Calculated properties

tetragonal La1 Mn1 Zn2 (space group P4/mmm, No. 123), -0.75% biaxial strain in the (001) plane; PBEsol; average volume per atom: 18.2 Å³ per atom
quartz-type GeO<sub>2</sub>, at 3 GPa; PBEsol (remark: doubtful); nearest-neighbor distance averaged over all atoms: 1.748 Å; shortest O–X distance (X in the first shell): 1.748 Å; longest O–neighbour distance in the first coordination sphere: 1.757 Å
tetragonal Ga1 In1 Se2 (space group P4/ncc, No. 130); rev-vdW-DF2; average DOS within approximately ±0.4 eV of the Fermi level: 0.144 states/eV per atom; energy per atom referenced to the P3m1 structure: 0.73 meV/atom
L10 FePt (space group P4/mmm, No. 123); PBEsol; average volume per atom: 13.4 Å³ per atom [experiment: volume 13.80 Å³/atom (diffraction)]
wurtzite SiC, -3% uniaxial strain along [1-100], other dimensions held; PET-MAD-S 1.6+D3(BJ) (machine-learned potential); ΔE vs. the undeformed cell: 13.75 meV/atom; σ<sub>uniaxial</sub> (tensile > 0): -14.69 GPa
rhombohedral In1 N2 Sc1 (space group R-3m, No. 166), +1% biaxial strain in the (0001) plane; PBE (remark: without LO-TO splitting); highest Γ-point phonon frequency: 552 cm⁻¹
orthorhombic Cd1 Mn1 Te2 (space group Cmmm, No. 65), +1% biaxial strain in the (100) plane; PBE+rVV10L+U; maximum spin magnetic moment on a single atom: 4.530 μB
RbLiTa2O6 (space group R32); PBEsol; unit cell dimension a: 5.570 Å; cell length c: 13.82 Å; mass per unit volume: 7.385 g/cm^3; nearest-neighbor distance averaged over all atoms: 2.106 Å